Calculated properties

monoclinic LaTaO4 (No. 13) by LAK (remark: doubtful: it includes the strain energy of another functional's geometry) → ΔH_f -3.7 eV atom⁻¹
C14 NbMn2, uniaxially strained by -1.5% along [11-20], zero transverse strain by DFT (PBE) → net magnetic moment μ 0.2 Bohr magnetons per atom
triclinic Re3S4Cl (No. 2), ε_biax = +3% in the (001) plane by DFT-LDA → m_h* (harmonic average over directions) 0.902 m_e
B2 TiPt (No. 221), external pressure of 6 GPa by DFT (PBEsol) → atomic volume 15 Å³ per atom; vs expt.: TiPt (Pm-3m) at ambient pressure: volume = 16.26 Å³/atom (diffraction)
orthorhombic Al3PN2 (No. 36), [001] axis strained uniaxially by -4.5% by DFT-LDA → computed band gap E_g 1.9 eV
cubic ZrTaF6 (No. 225) by DFT (PBE) → density of electronic states g(E) within roughly 0.2 eV on either side of the Fermi level 0.874 states/eV per atom
orthorhombic ZrHfGe2 (No. 71) by DFT (PBE) → density of electronic states g(E) within roughly 0.2 eV on either side of the Fermi level 0.397 states/eV per atom, average electron speed at the Fermi level 4.965 10⁵ m/s
tetragonal MgZnO2 (No. 123), [110] axis strained uniaxially by -1.5% by HSE06@PBE → computed min. direct gap 4.582 eV; vs expt.: MgZnO2 (alloy, P63mc): band gap = 4.5 eV (film)
rhombohedral TlGaSeTe (No. 160) by PBE+D3(BJ) → D_calc 6.661 g/cm^3, nearest-neighbor distance averaged over all atoms 2.682 angstrom, lattice parameter a 4.118 angstrom, c 24.48 angstrom, mean Tl-site bond distance (CN = 4) 2.723 angstrom
LiAl (Fd-3m), on the lattice of LiIn by DFT (PBEsol) (remark: without LO-TO splitting) → highest-frequency Γ mode without LO–TO splitting 280 cm⁻¹
hexagonal KCaCO3F (No. 187), ε_biax = -2.4% in the (0001) plane by WC → computed band gap E_g 4.7 eV
tetragonal Mn2Sb (No. 129) by revTPSS (remark: not the ground state) → net magnetic moment μ 1.8 Bohr magnetons per atom; vs expt.: saturation moment per atom = 0.553 μB (polycrystal, SQUID magnetometry)
orthorhombic Hf2RuTiO8 (No. 21) by DFT-LDA → net magnetic moment μ 0.2 Bohr magnetons per atom
hexagonal Mg3Au (No. 194), using the Mg3Ir cell parameters by DFT (PBE) (remark: doubtful) → density of electronic states g(E) within roughly 0.2 eV on either side of the Fermi level 0.295 states/eV per atom
orthorhombic Al3P2As (No. 44), using the Ga3P2As cell parameters by DFT (PBEsol) → static k value 11
half-Heusler VRuSb by DFT (PBE) → Poisson's ratio from the Hill-averaged bulk and shear moduli 0.365, v_L (polycrystal) 5.242 km/s, transverse sound velocity v_t of the polycrystalline aggregate 2.419 km/s, Debye temperature (elastic) 307.7 K
rhombohedral ScInO3 (No. 155) by DFT (PBEsol) → CBM effective mass 0.35 m_e
tetragonal MoNbN2 (No. 123) by MACE-MPA-0 (machine-learned potential) → ΔH_f -0.5 eV atom⁻¹
In2Ga2P3As (Pmm2), +2% uniaxial strain along [100] by HSE06@PBE → computed min. direct gap 1.349 eV
monoclinic KNbO3 (No. 6) by GW (G₀W₀@LDA) → computed band gap E_g 3.3 eV
monoclinic InGaAl4N6 (No. 8), [010] axis strained uniaxially by -2.25% by DFT (PBEsol) → ΔE vs. the undeformed cell 5.241 meV/atom, stress along the uniaxial loading direction (positive for tension) -6.516 GPa
Pb2HfSnO6 (Fm-3m) by SevenNet-0 (machine-learned potential) → atomic volume 14 Å³ per atom
GeSi2 (P-3m1), +2.4% uniaxial strain along [1-100], other dimensions held by PET-MAD-S 1.6 (machine-learned potential) → minimum optical phonon frequency ω_min at the Γ point (imaginary modes negative) 76.12 cm⁻¹
rhombohedral In2GaAlSe6 (No. 146), [0001] axis strained uniaxially by +1% by CHGNet 0.3.0 (machine-learned potential) → atomic volume 24 Å³ per atom